How well do first-principles methods describe C3H3O2N4I (P-1)?

Volume. Calculations give 12.46 Å³/atom with r2SCAN+rVV10. Measurements give 13.07 Å³/atom (150 K, diffraction).